Computed values

formula	symmetry	functional	remark	result	measured
ZrMnP	Pnma	r²SCAN	metallic, and in good metals electrons carry most of the heat	electronic thermal conductivity by Wiedemann Franz at 300 K (PBEsol) 8.5 W/(m K); bulk over shear modulus 1.43; longitudinal sound speed 6.82 km/s; transverse sound speed 4.10 km/s; mean sound speed 4.54 km/s; Debye temperature 550 K; minimum lattice thermal conductivity 1.4 W/(m K)	-
SmCoC2	Amm2	r²SCAN	metallic, and in good metals electrons carry most of the heat	electronic thermal conductivity by Wiedemann Franz at 300 K 12 W/(m K); bulk over shear modulus 1.78; longitudinal sound speed 6.27 km/s; transverse sound speed 3.55 km/s; mean sound speed 3.95 km/s; Debye temperature 506 K; minimum lattice thermal conductivity 1.4 W/(m K)	-
TaVB4	P6/mmm	r²SCAN	metallic, and in good metals electrons carry most of the heat	electronic thermal conductivity by Wiedemann Franz at 300 K 67 W/(m K); bulk over shear modulus 1.22; longitudinal sound speed 8.03 km/s; transverse sound speed 5.02 km/s; mean sound speed 5.53 km/s; Debye temperature 808 K; minimum lattice thermal conductivity 2.4 W/(m K)	-
YZr3N4	Cmmm	r²SCAN	metallic, and in good metals electrons carry most of the heat	electronic thermal conductivity by Wiedemann Franz at 300 K 41 W/(m K); bulk over shear modulus 1.50; longitudinal sound speed 8.09 km/s; transverse sound speed 4.81 km/s; mean sound speed 5.32 km/s; Debye temperature 681 K; minimum lattice thermal conductivity 1.8 W/(m K)	-
SrPd2Bi2	P2_1/m	r2SCAN+rVV10	metallic, and in good metals electrons carry most of the heat	electronic thermal conductivity by Wiedemann Franz at 300 K (r2SCAN) 18 W/(m K); bulk over shear modulus 4.51; longitudinal sound speed 3.20 km/s; transverse sound speed 1.32 km/s; mean sound speed 1.50 km/s; Debye temperature 152 K; minimum lattice thermal conductivity 0.38 W/(m K)	-
ordered V2In0.5Al0.5C	P-6m2	r²SCAN	metallic, and in good metals electrons carry most of the heat	electronic thermal conductivity by Wiedemann Franz at 300 K 29 W/(m K); bulk over shear modulus 1.38; longitudinal sound speed 7.47 km/s; transverse sound speed 4.53 km/s; mean sound speed 5.01 km/s; Debye temperature 642 K; minimum lattice thermal conductivity 1.7 W/(m K)	-
ScZnGaAl	Pmmm	r²SCAN	metallic, and in good metals electrons carry most of the heat	electronic thermal conductivity by Wiedemann Franz at 300 K 86 W/(m K); bulk over shear modulus 1.26; longitudinal sound speed 6.01 km/s; transverse sound speed 3.74 km/s; mean sound speed 4.12 km/s; Debye temperature 481 K; minimum lattice thermal conductivity 1.2 W/(m K)	-
Ti2Al	P6_3/mmc	r²SCAN	metallic, and in good metals electrons carry most of the heat	electronic thermal conductivity by Wiedemann Franz at 300 K 13 W/(m K); bulk over shear modulus 1.62; longitudinal sound speed 7.35 km/s; transverse sound speed 4.28 km/s; mean sound speed 4.75 km/s; Debye temperature 556 K; minimum lattice thermal conductivity 1.4 W/(m K)	-
VIr3	P6_3/mmc	r²SCAN	metallic, and in good metals electrons carry most of the heat	electronic thermal conductivity by Wiedemann Franz at 300 K 61 W/(m K); bulk over shear modulus 1.72; longitudinal sound speed 5.73 km/s; transverse sound speed 3.28 km/s; mean sound speed 3.65 km/s; Debye temperature 453 K; minimum lattice thermal conductivity 1.2 W/(m K)	-
BaCu	P6_3/mmc	r2SCAN+rVV10	metallic, and in good metals electrons carry most of the heat	electronic thermal conductivity by Wiedemann Franz at 300 K (r2SCAN) 23 W/(m K); bulk over shear modulus 2.53; longitudinal sound speed 2.44 km/s; transverse sound speed 1.24 km/s; mean sound speed 1.39 km/s; Debye temperature 127 K; minimum lattice thermal conductivity 0.26 W/(m K)	-
YCuAl2	Cmcm	r²SCAN	metallic, and in good metals electrons carry most of the heat	electronic thermal conductivity by Wiedemann Franz at 300 K (PBEsol) 21 W/(m K); bulk over shear modulus 2.00; longitudinal sound speed 5.74 km/s; transverse sound speed 3.14 km/s; mean sound speed 3.51 km/s; Debye temperature 392 K; minimum lattice thermal conductivity 0.94 W/(m K)	-
LaNbSi3	P6_3/mmc	r²SCAN	metallic, and in good metals electrons carry most of the heat	electronic thermal conductivity by Wiedemann Franz at 300 K 13 W/(m K); bulk over shear modulus 1.51; longitudinal sound speed 6.50 km/s; transverse sound speed 3.86 km/s; mean sound speed 4.27 km/s; Debye temperature 472 K; minimum lattice thermal conductivity 1.1 W/(m K)	-
Sc2HfSe4	Cmmm	r²SCAN	metallic, and in good metals electrons carry most of the heat	electronic thermal conductivity by Wiedemann Franz at 300 K 12 W/(m K); bulk over shear modulus 1.48; longitudinal sound speed 4.55 km/s; transverse sound speed 2.71 km/s; mean sound speed 3.00 km/s; Debye temperature 317 K; minimum lattice thermal conductivity 0.70 W/(m K)	-
Ni2HfGe	P63/mmc	r²SCAN	metallic, and in good metals electrons carry most of the heat	electronic thermal conductivity by Wiedemann Franz at 300 K 26 W/(m K); bulk over shear modulus 2.02; longitudinal sound speed 5.29 km/s; transverse sound speed 2.89 km/s; mean sound speed 3.22 km/s; Debye temperature 398 K; minimum lattice thermal conductivity 1.1 W/(m K)	-
SrPdIn2	Cmcm	r²SCAN	metallic, and in good metals electrons carry most of the heat	electronic thermal conductivity by Wiedemann Franz at 300 K 34 W/(m K); bulk over shear modulus 1.98; longitudinal sound speed 3.50 km/s; transverse sound speed 1.92 km/s; mean sound speed 2.14 km/s; Debye temperature 219 K; minimum lattice thermal conductivity 0.48 W/(m K)	-
Zr4GaN2	Cmcm	r²SCAN	metallic, and in good metals electrons carry most of the heat	electronic thermal conductivity by Wiedemann Franz at 300 K 19 W/(m K); bulk over shear modulus 1.76; longitudinal sound speed 6.64 km/s; transverse sound speed 3.77 km/s; mean sound speed 4.20 km/s; Debye temperature 499 K; minimum lattice thermal conductivity 1.3 W/(m K)	-
Pt	Fm-3m	r²SCAN	metallic, and in good metals electrons carry most of the heat	electronic thermal conductivity by Wiedemann Franz at 300 K 79 W/(m K); bulk over shear modulus 5.41; longitudinal sound speed 4.00 km/s; transverse sound speed 1.54 km/s; mean sound speed 1.75 km/s; Debye temperature 210 K; minimum lattice thermal conductivity 0.64 W/(m K)	longitudinal speed of sound 3.96 km/s (polycrystal, 293 K), transverse speed of sound 1.67 km/s (polycrystal, 293 K), mean speed of sound 1.933 km/s (Debye average of CRC Handbook measured speeds), Debye temperature 230 K (approximate value)
SmPdIn	P-62m	r²SCAN	metallic, and in good metals electrons carry most of the heat	electronic thermal conductivity by Wiedemann Franz at 300 K 11 W/(m K); bulk over shear modulus 3.89; longitudinal sound speed 3.64 km/s; transverse sound speed 1.59 km/s; mean sound speed 1.80 km/s; Debye temperature 190 K; minimum lattice thermal conductivity 0.48 W/(m K)	-
NbV2C2	R-3m	r²SCAN	metallic, and in good metals electrons carry most of the heat	electronic thermal conductivity by Wiedemann Franz at 300 K 43 W/(m K); bulk over shear modulus 1.84; longitudinal sound speed 8.00 km/s; transverse sound speed 4.49 km/s; mean sound speed 5.00 km/s; Debye temperature 666 K; minimum lattice thermal conductivity 1.9 W/(m K)	-
CoPd7	Fm-3m	r²SCAN	metallic, and in good metals electrons carry most of the heat	electronic thermal conductivity by Wiedemann Franz at 300 K (PBEsol) 130 W/(m K); bulk over shear modulus 2.79; longitudinal sound speed 4.85 km/s; transverse sound speed 2.39 km/s; mean sound speed 2.68 km/s; Debye temperature 327 K; minimum lattice thermal conductivity 0.90 W/(m K)	-
Sc8Te	P-62m	r²SCAN	metallic, and in good metals electrons carry most of the heat	electronic thermal conductivity by Wiedemann Franz at 300 K 7.3 W/(m K); bulk over shear modulus 1.39; longitudinal sound speed 5.67 km/s; transverse sound speed 3.43 km/s; mean sound speed 3.80 km/s; Debye temperature 389 K; minimum lattice thermal conductivity 0.83 W/(m K)	-
TiVInC	P6_3mc	r²SCAN	metallic, and in good metals electrons carry most of the heat	electronic thermal conductivity by Wiedemann Franz at 300 K 16 W/(m K); bulk over shear modulus 1.37; longitudinal sound speed 6.47 km/s; transverse sound speed 3.93 km/s; mean sound speed 4.34 km/s; Debye temperature 535 K; minimum lattice thermal conductivity 1.4 W/(m K)	-
Ho2NiSn6	Cmmm	r²SCAN	metallic, and in good metals electrons carry most of the heat	electronic thermal conductivity by Wiedemann Franz at 300 K 41 W/(m K); bulk over shear modulus 1.57; longitudinal sound speed 3.93 km/s; transverse sound speed 2.30 km/s; mean sound speed 2.55 km/s; Debye temperature 264 K; minimum lattice thermal conductivity 0.57 W/(m K)	-
half-Heusler MnPtSb	-	r²SCAN	metallic, and in good metals electrons carry most of the heat	electronic thermal conductivity by Wiedemann Franz at 300 K (PBEsol) 49 W/(m K); bulk over shear modulus 3.35; longitudinal sound speed 4.01 km/s; transverse sound speed 1.85 km/s; mean sound speed 2.09 km/s; Debye temperature 229 K; minimum lattice thermal conductivity 0.58 W/(m K)	-